Calculated properties

At the EAM (force field) level, tetragonal Zr8Ni (space group I4/mmm, tetragonal) (remark: doubtful: it relaxed to a cell whose proportions differ from the given one's by over 8%; without LO-TO splitting) shows a maximum zone-center phonon frequency (no LO-TO splitting) of 205 1/cm. In the lab, BaBiO3 (C2/m) at ambient pressure shows a volume of 16.51 Å³/atom (diffraction). At the DFT (LDA) level, cubic perovskite BaBiO3 (under 6 GPa pressure) shows an average volume per atom of 15 Å³ per atom.